Simulation summary

a switching path (energies and Berry phases in r2SCAN) run on CsAcGeTe4 (P2_1, #4) finished: ideal polarisation reversal field = 6.8 MV/cm
r²SCAN run on lithium oxide bromide antiperovskite finished: ΔE_f = -1.8 eV atom⁻¹
r²SCAN run on tin(II) tungstate (SnWO4) (P2_13, #198), element: O finished: average screening-induced shift of the oxygen 1s level = 1.40 eV
HSE run on wolframite indium orthotantalate (P2/c, #13) finished: volume per atom = 12 Å3/atom [experiment: volume 11.98 Å³/atom (diffraction)]